Simulation summary

According to LDA, AlB2-type zirconium diboride (P6/mmm) (+1% [0001] uniaxial strain) has an average volume per atom of 9.9 A^3/atom. When unstrained ZrB2 (P6/mmm) is measured, the volume is 10.18 Å³/atom (diffraction).

At the HSE level, rhombohedral Mo₂Hf₃C₂N₃ (R3m) (under 7.5 GPa) shows an average volume per atom of 11.1 A^3/atom.

According to HSE, rhombohedral Al₂W₅C₃ (R3̄m) has an average volume per atom of 12.6 A^3/atom.

At the BEEF-vdW level, tetragonal AlRu₅W₄ (P4/mmm) shows an average volume per atom of 14.8 A^3/atom.

At the GGA-PBEsol level, CdZnSSe (P63mc) (-1% biaxial strain in the (10-10) plane) shows an average volume per atom of 23.2 A^3/atom.

At the PET-MAD-S 1.6 (machine-learned potential) level, Pb2CdZnSe4 (Pm) (at 2 GPa) shows an average volume per atom of 29.4 A^3/atom.

According to SCAN, cubic antiperovskite Ca3GeO (Pm-3m) (+3% biaxial strain in the (001) plane) has an average volume per atom of 21.8 A^3/atom. Experiment gives unstrained Ca3GeO (Pm-3m) a volume of 21.14 Å³/atom (diffraction).

According to r2SCAN+rVV10, monoclinic MnTiTe₄ (C2/m) (under 4 GPa) has an average volume per atom of 24.8 A^3/atom.